Calculated properties

Within r²SCAN+rVV10, Heusler TiRu2Al is found to have a density of states within about 0.2 eV of the Fermi energy of 0.854 states/eV per atom, an average band velocity magnitude at E_F of 3.448 10⁵ m/s, an isotropic shear modulus μ (Hill approximation) of 103.2 GPa, an E_VRH of 269.7 GPa, a second-order elastic constant C11 of 371.8 GPa and a second-order elastic constant C12 of 161.5 GPa.
In experiments on CoFe (Pm-3m), the volume is 11.66 Å³/atom (diffraction). Within DFT (PBEsol), CoFe (No. 187) is found to have a cell volume per atom of 10 Å³/atom.